Computed values

When cubic ordered AlP0.25As0.75 (space group P-43m, cubic) (uniaxial strain ε = -1% along [001]) is calculated with GFN1-xTB (tight binding), the mean atomic volume is 21.5 Å^3/atom.

We ran r²SCAN on orthorhombic In4Au (space group Ccce, orthorhombic) (under biaxial strain of +2% in the (010) plane, other dimensions fixed) and found that its average nearest-neighbor distance is 2.888 Å, its distance from gold to the closest atom in its first coordination shell is 2.888 Å and its maximum distance from Au to its first-shell neighbors is 2.895 Å.

We ran PBE on tetragonal AlSc2N3 (space group I4/mmm, tetragonal) ((110) in-plane biaxial strain of -2.4%) and found that its length of lattice vector a is 3.114 Å, its c is 12.76 Å, its D_calc is 4.271 g/cc, its average nearest-neighbor distance is 2.059 Å, its distance from aluminum to the closest atom in its first coordination shell is 2.034 Å and its maximum distance from Al to its first-shell neighbors is 2.246 Å.

When rhombohedral Ni6AgErO8 (space group R-3, rhombohedral) is calculated with PBE+U, the mean atomic volume is 11.4 Å^3/atom.

When cubic GaMg3P (space group Pm-3m, cubic) is calculated with PBEsol, the heat of formation is -0.02 eV atom⁻¹.

We ran BLYP+D3(BJ) on tetragonal Ag3PS4 (space group I-42m, tetragonal) and found that its electron effective mass m* is 0.21 m0.

When WTaCo6 (space group P-6m2) is calculated with MACE-MPA-0 (machine-learned potential), the shear modulus (VRH average) is 110.0 GPa, the Young's modulus E in the Hill approximation is 286.8 GPa, the elastic constant C11 is 407.0 GPa, the elastic constant C12 is 170.5 GPa, the elastic constant C13 is 151.5 GPa and the elastic constant C33 is 437.6 GPa.

When rhombohedral TaZrCSi (space group R3m, rhombohedral) is calculated with PBE (remark: doubtful), the average nearest-neighbor distance at the 3-coordinate Zr site is 2.293 Å.

We ran PBE on monoclinic B6N5P (space group Cm, monoclinic) ((001) in-plane biaxial strain of -2.4%) and found that its electron effective mass m* is 0.44 m0.

We ran r²SCAN on CdMnSSe (space group R3m) (remark: not the ground state) and found that its magnetization M is 1.25 μ_B/atom.

When monoclinic AlIn5N6 (space group Cm, monoclinic) is calculated with PBEsol, the D_calc is 6.512 g/cc, the average nearest-neighbor distance is 2.065 Å, the length of lattice vector a is 12.73 Å, the unit cell dimension b is 3.455 Å, the c is 8.225 Å and the conventional-cell β is 105.0 degrees.

When Gd2O3 (space group P-3m1) (on the lattice of La2O3) is calculated with PBEsol, the minimum optical phonon frequency ω_min at the Γ point (imaginary modes negative) is 50.26 1/cm.

When trigonal CuLiCl2 (space group P3m1, trigonal) is calculated with PBE, the length of lattice vector a is 3.877 Å, the c is 6.271 Å, the D_calc is 2.876 g/cc and the average nearest-neighbor distance is 2.356 Å.

When hexagonal MoSSe (space group P-6m2, hexagonal) (uniaxial strain ε = -1.6% along [1-100]) is calculated with PBE+D3(BJ), the elastic strain energy is 3.122 meV per atom and the axial stress under uniaxial loading (tensile positive) is -3.288 GPa.

When hexagonal Ti6CrC4Si (space group P-6m2, hexagonal) is calculated with PBE, the mean atomic volume is 12.2 Å^3/atom.

We ran r²SCAN on TiAl2 (space group I4/mmm) and found that its mean atomic volume is 16.0 Å^3/atom. Experiment gives TiAl2 (Cmmm) a volume of 16.09 Å³/atom (diffraction).

We ran LDA on hexagonal AlBNAs (space group P-6m2, hexagonal) (remark: doubtful) and found that its elastic constant C44 is 9.02 GPa and its Poisson's ratio (Hill) is 0.243.

We ran LDA on MnBr2 (space group C2/m) (on the lattice of MnCl2) and found that its magnetization M is 0.00 μ_B/atom.

We ran LDA on monoclinic NiPtPd2Si4 (space group Pm, monoclinic) and found that its calculated VBM–CBM gap is 0.00 eV.

When rhombohedral ZnScInO4 (space group R3m, rhombohedral) (fixed InGaZnO4 cell) is calculated with LDA, the electron effective mass m* is 0.28 m0.

When rhombohedral Cu4PtCo2 (space group R3m, rhombohedral) is calculated with MACE-MPA-0 (machine-learned potential), the bulk modulus B0 is 154 GPa.

We ran PBEsol on RuNiCu (space group I4mm) (on the lattice of CoNiCu) and found that its average nearest-neighbor distance is 2.432 Å and its average nearest-neighbor distance at the 12-coordinate Ru site is 2.494 Å.

When tetragonal TiZrCa2O6 (space group P4mm, tetragonal) is calculated with HSE06, the calculated minimum direct energy gap is 4.748 eV.

When simple cubic Bi (space group Pm-3m) is calculated with r²SCAN, the calculated VBM–CBM gap is 0.00 eV. In experiments on Bi (phase not stated), the band gap is 0.8 eV (monolayer, planar honeycomb bonded to SiC(0001), topologically nontrivial gap).